[PET-MAD-S 1.6 (machine-learned potential)] hexagonal ordered Zr2Zn0.5Cd0.5C (No. 187): elastic constant C44 = 28.83 GPa, Poisson's ratio (Hill average) = 0.288, longitudinal speed of sound in a polycrystal = 5.135 km/s, transverse speed of sound in a polycrystal = 2.803 km/s, elastic Debye temperature = 357.6 K
[HSE06+D3] HfPt2SSe5 (Cm): volume = 22.5 Å³ per atom
[r2SCAN+rVV10] Zr3GeP (Cmcm): volume = 19.9 Å³ per atom
[r2SCAN] Ba4Co4SiGe3 (I4mm), +0.5% biaxial strain in the (001) plane: lattice constant a = 5.678 Å, lattice constant c = 20.18 Å, density = 5.263 g/cm³, mean distance to the nearest neighbour = 2.625 Å, shortest distance from Ge to its first shell of neighbours = 2.333 Å, longest distance from Ge to its first shell of neighbours = 2.334 Å
[r2SCAN-L] tetragonal FeInIr2 (No. 123), 33% unlike-species pairs, P4/mmm ordering (remark: doubtful: it includes the strain energy of another functional's geometry): energy relative to the Fm-3m order = -13.02 meV/atom
[r2SCAN] orthorhombic B4CoPd7 (No. 38): theoretical band gap = 0.00 eV
[MS-PBEl] hexagonal Co7Zr (No. 187), lattice fixed to that of TiCo7: magnetic moment = 1.10 μB per atom
[PBEsol] VNb2Cr2N5 (Imm2): density = 7.307 g/cm³, mean distance to the nearest neighbour = 2.067 Å, lattice constant a = 2.993 Å, lattice constant b = 4.192 Å, lattice constant c = 14.88 Å, mean distance from the V site to its 6 nearest neighbours = 2.095 Å
[HSE06] Sc4GeAsTe2 (P2/m): formation energy = -1.37 eV per atom
[r2SCAN] monoclinic Cd3Se2Sn2Te3 (No. 12), under biaxial strain of -0.75% in the (001) plane: longest distance from Cd to its first shell of neighbours = 3.092 Å, strain normal to the (001) plane = 0.756 %
[HSE06] rhombohedral AlGa4In2Sb7 (No. 160), under biaxial strain of +1.5% in the (11-20) plane: theoretical band gap = 0.23 eV
[HSE06] wurtzite ZnO (P63mc), +2.4% biaxial strain in the (10-10) plane: electron effective mass = 0.24 electron masses; vs observed: unstrained ZnO (P63mc): electron mass = 0.24 mₑ
[MACE-MPA-0 (machine-learned potential)] hexagonal AgErIn (No. 189): lowest optical phonon at the zone centre (negative if imaginary) = 47.59 cm⁻¹
[GFN1-xTB (tight binding)] cubic Pt7Zr (No. 225), under uniaxial strain of +1.5% in the [111] direction: energy relative to the unstrained cell = 0.400 meV/atom, uniaxial stress, positive in tension = 0.561 GPa
[PET-MAD-S 1.6 (machine-learned potential)] HfTiAsB (P63mc), on the lattice of HfTiAsP: shear modulus (Hill average) = 75.62 GPa, Young's modulus (Hill average) = 178.1 GPa, elastic constant C11 = 172.3 GPa, elastic constant C12 = 27.30 GPa, elastic constant C13 = 62.12 GPa, elastic constant C33 = 188.4 GPa
[WC] monoclinic AlV5 (No. 12), lattice fixed to that of Cr5Al: theoretical band gap = 0.00 eV